First-principles data

Compound	Space group	System	Method	Remark	Result	observed
Cd₂SeTe	No. 156	+1.5% [0001]/[11-20] shear strain	DFT-HSE06	-	calculated band-gap energy 1.0 eV	-
Cr4MoN3	P63/mmc	-	PBEsol+DMFT	not the ground state	calculated band-gap energy 0.0 eV	-
manganese monoboride	No. 63	biaxial ε_∥ = -0.8%, (010) plane	vdW-DF2	-	net magnetic moment μ 0.7 Bohr magnetons per atom	unstrained MnB (Cmcm): saturation moment per atom 0.77 μB (10 K, vibrating-sample magnetometry)
Hf2Cu2GeSiSb2	P-4m2	-	DFT (LDA)	-	atomic volume 17 A^3/atom	-
Mg₂ZnAs₂	No. 72	in the unit cell of Mg₂ZnSb₂	DFT-r2SCAN	-	calculated lowest direct band-gap energy E_dir 0.191 eV	-
MgZnSiO4	Cm	-	DFT-PBEsol	-	median of the optical transition energies 10.41 eV	-
Sc4RhAu2Ga	R-3m	-	DFT-PBEsol	-	atomic volume 18 A^3/atom	-
Ba₂SrZr₂SnO₉	No. 164	-	SevenNet-0 (machine-learned potential)	-	lowest zone-center optical phonon frequency (negative if imaginary) -78.12 cm⁻¹	-